At the LDA level, NiAs-type scandium monotelluride (ε_[11-20] = -0.8%, uniaxial) shows a density of states within about 0.2 eV of the Fermi level of 0.875 states/eV per atom.

According to SCAN, trigonal MgTlO6Br (No. 149) has a volume of 11.5 Å³/atom.

According to PBEsol+DMFT, Ta2Fe3Co (P63/mmc) has a largest lasting moment of a d shell in the paramagnet of 0.588 μB, a largest instantaneous moment of a d shell of 1.877 μB and a mass enhancement of the quasiparticles of 1.600.

According to MACE-MPA-0 (machine-learned potential), orthorhombic Ga5Al3P8 (No. 38) (under uniaxial strain of -3% in the [001] direction, other dimensions fixed) has an energy relative to the unstrained cell of 7.265 meV/atom and a uniaxial stress, positive in tension of -3.752 GPa.

At the HSE06+D3(BJ) level, orthorhombic carbon ditelluride (CTe2) (No. 60) (pressure: 1 GPa) shows a theoretical smallest direct gap of 0.765 eV and a hole mass (harmonic mean over directions) of 0.203 m_e.

At the MACE-MPA-0 (machine-learned potential) level, tetragonal Pr2HfN2S2 (No. 139) shows a lowest optical phonon at the zone centre (negative if imaginary) of 63.76 cm⁻¹.

According to r2SCAN, Mn2PtPdNi2 (P4/mmm) (at 4 GPa) has a density of states within about 0.2 eV of the Fermi level of 0.553 states/eV per atom, a spin polarisation near the Fermi level of -43.47 %, a largest spin moment on one atom of 3.920 μB and an orbital moment of the most magnetic element of 0.010 μB.

At the PBEsol level, Sr4MgSe5 (I4/mmm) shows a theoretical smallest direct gap of 1.895 eV.

At the r2SCAN level, tetragonal Ca2ZrS2Se2 (No. 139) (pressure: 3 GPa) shows a volume of 24.8 Å³/atom.

According to vdW-DF-C09, monoclinic tungsten diarsenide (WAs2) (No. 12) has a density of states within about 0.2 eV of the Fermi level of 0.436 states/eV per atom.

At the r2SCAN level, ThCr2Si2-type BaRh2As2 (I4/mmm) shows a volume of 21.4 Å³/atom.

At the LDA+U level, tetragonal Ag2FeCuP2O8 (No. 81) shows a largest spin moment on one atom of 3.735 μB.

At the PBEsol+SOC level, Fe2Al3 (P-3m1) (remark: not the ground state) shows a net moment of 0.65 μB/atom.

At the HSE06 level, CrP2Se6 (R3) (-1.5% biaxial strain in the (0001) plane) shows a theoretical band gap of 0.00 eV.

According to r2SCAN+D3(BJ), 2H-tantalum disulfide (remark: doubtful: a label or description may not fit the structure that was computed) has a density of 6.935 g/cm³ and a lattice constant c of 12.28 Å. In experiments on it, the density is 6.86 g/cm³ (hexagonal) and a = 3.314, c = 12.097 Å (diffraction).

At the r2SCAN level, CuPt2CoAl4 (Cmmm) shows a density of 9.690 g/cm³, a mean distance to the nearest neighbour of 2.525 Å, a lattice constant a of 6.406 Å, a lattice constant b of 11.75 Å, a lattice constant c of 2.827 Å and a mean distance from the Co site to its 8 nearest neighbours of 2.462 Å.

According to SevenNet-0 (machine-learned potential), cubic Nb6GaSn (No. 200) has a volume of 18.3 Å³/atom.

According to r2SCAN+D3(BJ), monoclinic TaCdI4 (No. 12) (remark: doubtful: the cells may be in different spin or electronic states, so their differences needn't come from the stated change) has a volume of 34.0 Å³/atom.

At the r2SCAN level, monoclinic Y3ScGeBiSe2 (No. 6) (constrained to the Y3ScGeBiTe2 lattice) shows a mean distance to the nearest neighbour of 2.945 Å and a mean distance from the Se site to its 6 nearest neighbours of 3.088 Å.

At the PBEsol level, Li2BeSiTe4 (P1) (+3% biaxial strain in the (001) plane) shows a longest distance from Be to its first shell of neighbours of 2.452 Å and a strain normal to the (001) plane of -2.487 %.

At the HSE06 level, tetragonal hafnium germanate (HfGeO4) (No. 141) shows an energy of formation of -2.67 eV/atom.

At the r2SCAN level, tetragonal MoWIr4Ga2 (No. 123) shows a density of states within about 0.2 eV of the Fermi level of 0.339 states/eV per atom.

At the r2SCAN level, tetragonal Ca2TiS2Se2 (No. 139) shows a volume of 23.3 Å³/atom.

At the LDA level, Ca4Mg2As2BiSb (Cm) shows a hole mass (harmonic mean over directions) of 0.364 m_e.

At the HSE06 level, tetragonal Mg4LaAl3 (No. 123) (constrained to the Mg4LaGa3 lattice) shows a bulk modulus of 61 GPa.

According to PBEsol, hexagonal Na3Ba3Sb2Bi (No. 189) has a volume of 34.7 Å³/atom.

According to PBEsol, tetragonal Cd5Se4Te (No. 139) has a density of states within about 0.2 eV of the Fermi level of 0.278 states/eV per atom.

According to MACE-MPA-0+D3(BJ) (machine-learned potential), LiLaSe2 (R-3m) has a shear modulus (Hill average) of 21.27 GPa, a Young's modulus (Hill average) of 54.64 GPa, an elastic constant C11 of 79.14 GPa, an elastic constant C12 of 28.33 GPa, an elastic constant C13 of 26.78 GPa and an elastic constant C33 of 61.49 GPa.

According to WC, tetragonal Y2TiIrSi2 (No. 115) has a density of states within about 0.2 eV of the Fermi level of 1.094 states/eV per atom, a spin polarisation near the Fermi level of -1.26 % and a largest spin moment on one atom of 0.053 μB.

According to SCAN, trigonal GaBN2 (No. 156) (ε_biax = +1% in the (0001) plane) has a mean electron mass of 0.33 m_e.

At the PBEsol level, CdAl4Sb4Se (R3m) shows a theoretical band gap of 0.74 eV.

According to r2SCAN, orthorhombic Pb2CdZnSe4 (No. 47) has a density of states within about 0.2 eV of the Fermi level of 0.165 states/eV per atom.